Computed values

GGA-PBE run on Sb4Se3Te3 in P-1, neutral Sb vacancy (site 2 of 2), 30-atom cell finished: theoretical highest occupied to lowest unoccupied eigenvalue gap = 0.000 eV
DFT-LDA run on ordered MgSe0.25S0.25Te0.5 in Pm finished: theoretical E_gap = 1.80 eV
GGA-PBE run on ordered Ge0.3Si0.7 in Cm, neutral antisite Ge on the Si sublattice (site 4 of 7), in the silicon-rich limit, using a cell of 30 atoms finished: E_form = -0.02 eV
vdW-DF-cx run on Si3Ge2C3 in Fmm2 (remark: doubtful: it includes the strain energy of another functional's geometry) finished: enthalpy of formation = 0.32 eV/atom
r²SCAN run on RuAsN in Pmn2_1, (100) slab, 8.5 Å thick finished: theoretical E_gap = 0.00 eV
GGA-PBEsol run on SiO2 in C2, B at the Si position (site 1 of 3), site fraction 1/8 finished: net spin magnetic moment per cell = 1 μB, largest atomic spin magnetic moment = 0.222 μB
MACE-MPA-0 (machine-learned potential) run on TaNbC2 in P3m1, Sc substituting for Ta, 1 in 9 finished: ΔE_sub = 0.50 eV
HSE06@PBE run on wurtzite AlAs in P6_3mc, (10-10) slab, 10.5 Å thick finished: VBM depth below vacuum = 5.74 eV [lab value: AlAs (F-43m): ionisation energy 6 eV]
GGA-PBE run on GeSi5 in P3m1, neutral Si vacancy (site 7 of 10), calculated in a cell of 36 atoms finished: mean outward relaxation of the nearest neighbours around the defect = -0.186 Å, maximum atomic displacement in the host lattice = 0.245 Å
DFT-LDA run on Pt2Mo-type VNi2, (001) slab, 7.4 Å thick finished: surface energy γ = 3.28 J/m^2
r²SCAN run on HfZrN in Cmmm, (100) slab, 3.7 Å thick finished: surface energy γ = 2.26 J/m^2
optB88-vdW run on Sc3In3Y2N8 in Pm (remark: doubtful: it includes the strain energy of another functional's geometry) finished: mixing energy relative to Sc3YN4 and In3YN4 in the P21/m structure = 41.34 meV/atom
GGA-PBEsol run on Zr4Se4Te3S, sheet (remark: doubtful) finished: WF = 4.99 eV
SevenNet-0 (machine-learned potential) run on NiAgCu2Al2 in P4mm, (110) slab, 6.4 Å thick finished: surface energy γ = 1.11 J/m^2
revPBE run on AlGaP2 in P-4m2 finished: mean atomic volume = 21.5 Å³ per atom
PBE+D3(BJ) run on BiSbSe3 in R3m finished: lowest zone-centre optic mode frequency (negative when imaginary) = 48.62 1/cm
GGA-PBE run on CuPt-ordered GaAlAs2 in R3m, (11-20) surface, 10.1 Å film finished: theoretical E_gap = 0.75 eV
r²SCAN+D3(BJ) run on Ca2Si3C in R32, Cl at the C position, site fraction 1/4 (remark: doubtful: it includes the strain energy of another functional's geometry) finished: ΔE_sub = -1.69 eV
DFT-LDA run on B6P in R-3m, (10-11) slab, 9.5 Å thick finished: WF = 6.01 eV
GGA-PBEsol run on ordered Hf0.5Ti0.5O2 in C2/m, (001) slab, 14.4 Å thick finished: ⟨dNN⟩ = 1.919 Å, slab thickness d between the centres of the outermost atoms = 14.41 Å, minimum interatomic distance = 1.817 Å
PET-MAD-S 1.6 (machine-learned potential) run on Si8Ge3C in Pm finished: enthalpy of formation = 0.48 eV/atom
GGA-PBEsol run on silver subfluoride (Ag2F) in P-3m1, neutral Ag vacancy, 27-atom cell, Ag-rich finished: E_form = 0.70 eV
HSE run on HfVO4, slab model of the (010) surface, ~13 Å thick ({110} of the parent tetragonal lattice) finished: largest atomic spin magnetic moment = 0.819 μB
GGA-PBEsol run on ordered TiSi0.625Ge0.375 in P2/m, neutral Si vacancy (site 4 of 4), calculated in a cell of 32 atoms finished: mean outward relaxation of the nearest neighbours around the defect = -0.028 Å, maximum atomic displacement in the host lattice = 0.137 Å
SevenNet-l3i5 (machine-learned potential) run on hexagonal InGaO3 in P6_3/mmc, neutral Ga vacancy, 30-atom cell, chemical potentials of the pure elements finished: E_form = 8.88 eV
PW91 run on CoAg2Cu in C2/m finished: net magnetization = 0.42 μB/atom
SevenNet-0 (machine-learned potential) run on LaLuTa2O8 in C2, Nb substituting for Ta (site 1 of 2), 1 in 4 finished: ΔE_sub = 0.98 eV
optB88-vdW run on orthorhombic GeS, P at the S position, site fraction 1/16 finished: theoretical maximum bandgap in the neighbourhood of the Fermi energy = 0.958 eV, theoretical highest occupied to lowest unoccupied eigenvalue gap = 0.000 eV [lab value: undoped GeS (orthorhombic layered, Pnma): band gap 1.69 eV (80 K, optical absorption)]
PW91 run on Y4Bi2NbSbO14 in C2/m finished: mean atomic volume = 14.3 Å³ per atom
PW91 run on ordered BeSe0.25S0.75 in P-43m (remark: doubtful: it includes the strain energy of another functional's geometry) finished: mixing energy relative to BeSe and BeS in the F-43m structure = 12.32 meV/atom
r²SCAN run on ordered Ge0.5Si0.5O2 in Cmmm, neutral O vacancy (next to 2 Ge and 1 Si), 24-atom cell, chemical potentials of the pure elements finished: E_form = 5.16 eV
MACE-MPA-0+D3(BJ) (machine-learned potential) run on MgSn5O6 in Cm, neutral Sn vacancy (site 5 of 5), 36-atom cell, chemical potentials of the pure elements finished: E_form = 2.34 eV